When B2 CoAl (at 6 GPa) is calculated with DFT-LDA, the V/N is 10.6 Å³ per atom. We ran PET-OMat-S (machine-learned potential) on tetragonal ordered In0.5Al0.5P (space group P-4m2) and found that its V/N is 23.4 Å³ per atom. When hexagonal Zr3Si3N8 (space group P-6) is calculated with DFT (PBE), the V/N is 13.9 Å³ per atom. When cubic spinel ZnIn2O4 (uniaxially strained by -1.2% along [001]) is calculated with DFT (PBE), the V/N is 13.2 Å³ per atom. When Sc4Ti3O12 (space group R-3) is calculated with DFT (PBE), the V/N is 10.9 Å³ per atom. Measurements on unstrained Cu3TeS3Cl (R3m) find a volume of 20.25 Å³/atom (diffraction). We ran r2SCAN meta-GGA on rhombohedral Cu3TeS3Cl (space group R3m) ((0001)-plane biaxial strain: +1.6%) and found that its V/N is 20.5 Å³ per atom. In experiments on CdTe (F-43m), the volume is 34.01 Å³/atom (diffraction). We ran r2SCAN meta-GGA on cubic CdTe and found that its V/N is 35.0 Å³ per atom. We ran DFT (PBEsol) on WMo5N6 (space group C2/m) (+2% uniaxial strain along [010]) and found that its V/N is 9.9 Å³ per atom. When cubic ordered Zn0.25Cd0.75Te (space group P-43m) is calculated with DFT (PBEsol), the V/N is 32.5 Å³ per atom. Measurements on unstrained CsMn2P2 (I4/mmm) find a volume of 23.87 Å³/atom (diffraction). We ran PW91 on tetragonal CsMn2P2 (space group I4/mmm) ((001)-plane biaxial strain: +1.6%) and found that its V/N is 22.0 Å³ per atom. We ran revPBE on tetragonal CaPbTe2 (space group P4/mmm) and found that its V/N is 35.2 Å³ per atom. When orthorhombic HfSi2O6 (space group C222) (uniaxially strained by +1% along [010]) is calculated with MACE-MPA-0+D3(BJ) (machine-learned potential), the V/N is 16.9 Å³ per atom. When tetragonal Ba3In2O5F2 (space group I4/mmm) is calculated with SevenNet-l3i5 (machine-learned potential), the V/N is 17.4 Å³ per atom. We ran r2SCAN meta-GGA on Pb3Ti2SnO9 (space group P4/mmm) (at 3 GPa) and found that its V/N is 12.5 Å³ per atom. In the lab, unstrained YNi (Pnma) shows a volume of 20.34 Å³/atom (diffraction). We ran DFT (PBEsol) on FeB-type YNi ((001)-plane biaxial strain: -0.8%) and found that its V/N is 19.2 Å³ per atom. When rhombohedral Ti2Si3C5 (space group R3m) ((0001)-plane biaxial strain: -2.4%) is calculated with DFT (PBEsol), the V/N is 10.9 Å³ per atom.